Calculated properties

Compound & Symmetry & System & expt. & Method & Remark & Result \\
\hline
potassium gold sulfide (KAuS$_3$) & No. 15 & cesium dopant on a potassium site, 1 in 6 & - & HSE06 & - & substitutional energy -0.2 eV \\
Sc8Si4TeSe3 & R-3m & - & - & r2SCAN+SOC & doubtful: it includes the strain energy of another functional's geometry & mixing energy relative to Sc$_2$SiTe and Sc$_2$SiSe in the R$\bar{3}$m structure 13.27 meV/atom \\
V2Pd & Fd-3m & neutral Pd vacancy, 24-atom cell & - & r2SCAN & - & avg. 1NN radial relaxation around the defect (+ outward, − inward) -0.014 Å; displacement d$_{max}$ of the most displaced host atom 0.033 Å \\
Zr$_3$SSe$_4$Te & No. 156 & phosphorus dopant on a sulfur site, 1 in 4 & - & vdW-DF2 & doubtful: it includes the strain energy of another functional's geometry & substitutional energy 1.9 eV \\
(11$\bar{2}$0)-oriented intermetallic MgYNi$_2$Ga$_2$ surface & No. 164 & 4.2 Å film & - & PBEsol & - & specific surface energy 1.4 J/m2 \\
intermetallic NbMo$_5$Pt$_2$ & No. 115 & neutral molybdenum monovacancy (site 1 of 2), 32-atom cell & - & PBEsol & - & DOS within ~0.4 eV of E$_F$ 1.037 states/eV per atom \\
lanthanum molybdenum carbide (La$_2$Mo$_2$C$_3$) & No. 12 & (010) face, 8.6 Å film & - & vdW-DF-cx & doubtful: it includes the strain energy of another functional's geometry & specific surface energy 2.0 J/m2 \\
cesium beryllium fluoride (CsBeF$_3$) & No. 19 & (100) face, 4.8 Å film & - & HSE06 & - & electron affinity 0.6 eV \\
calcium magnesium fluoride (Ca$_3$MgF$_8$) & No. 221 & - & - & r2SCAN & - & electron effective mass 0.63 mₑ \\
GaAl2P2Sb & Cm & (010) surface, 4.0 Å film & - & HSE12s+SOC & doubtful: it includes the strain energy of another functional's geometry & specific surface energy 0.6 J/m2 \\
strontium gold phosphide (SrAuP) & No. 47 & - & - & MS-PBEl & - & DOS within ~0.4 eV of E$_F$ 0.227 states/eV per atom \\
SrPbSe2 & P4/mmm & (110) surface, 12.3 Å film & - & r2SCAN & - & ionization potential (IP) 4.4 eV \\
manganese cobalt oxide (Mn$_2$CoO$_6$) & No. 12 & two-dimensional crystal, 1 layer & - & r2SCAN+D3(BJ) & not the ground state & formation energy -1.6 eV atom⁻¹ \\
iron palladium nickel nitride (FePdNi$_2$N) & No. 123 & carbon dopant on a nitrogen site, 1 in 6 & - & LDA & - & DOS within ~0.4 eV of E$_F$ 1.044 states/eV per atom; spin polarisation near the Fermi level -37.78 %; net spin magnetisation per cell 22.29 Bohr magnetons; maximum spin magnetic moment on a single atom 2.662 Bohr magnetons \\
Fe13Co3 & P4/mmm & neutral Fe-on-Co antisite (site 1 of 3), 32-atom cell & - & PBEsol+DMFT & - & largest lasting magnetic moment of any d shell in the paramagnetic regime 1.918 Bohr magnetons; max. instantaneous d moment 2.404 Bohr magnetons \\
intermetallic LaIrAl$_2$ & No. 160 & indium dopant on an aluminum site (site 2 of 2), 1 in 16 & - & WC & - & DOS within ~0.4 eV of E$_F$ 0.699 states/eV per atom \\
intermetallic Mg$_3$La$_2$YAg$_3$ & No. 38 & - & - & WC & - & DOS within ~0.4 eV of E$_F$ 0.946 states/eV per atom \\
Mg2GdNi9 & R-3m & neutral Ni vacancy (site 3 of 3), 36-atom cell & - & r2SCAN & - & DOS within ~0.4 eV of E$_F$ 0.879 states/eV per atom; spin polarisation near the Fermi level -39.91 %; maximum spin magnetic moment on a single atom 6.758 Bohr magnetons \\
Ba2InPbP & - & (010) film, about 10 Å thick (on the ordered crystal's own axes), with Al for the outermost In & - & PBEsol & - & ionization potential (IP) 3.2 eV \\
tin titanium oxide (Sn$_2$TiO$_4$) & No. 135 & palladium dopant on a tin site, 1 in 8 & Sn2TiO4 (P42/mbc): optical gap = 1.5 eV (roughly, the onset of the photovoltage, at an unstated temperature, by surface photovoltage spectroscopy, on a powder) & HSE06 & - & calculated largest spacing between adjacent energy levels near the Fermi level 0.878 eV; calculated energy gap between occupied and unoccupied states 0.722 eV; net spin magnetisation per cell 0.000 Bohr magnetons; maximum spin magnetic moment on a single atom 0.000 Bohr magnetons \\
(10$\bar{1}$0)-oriented wurtzite cadmium(II) telluride surface & - & 15.8 Å film & - & r2SCAN & - & specific surface energy 0.2 J/m2 \\
HfZr5S2Se10 & P1 & - & - & HSE06+D3 & - & V/N 25 Å3/atom \\
Pb$_2$Ge$_8$Se$_3$STe$_6$ & No. 8 & - & - & PBEsol & - & V/N 25 Å3/atom \\
PtCs$_2$Cl$_2$Br$_2$ & No. 25 & - & - & HSE06 & - & bulk elastic modulus 9 GPa \\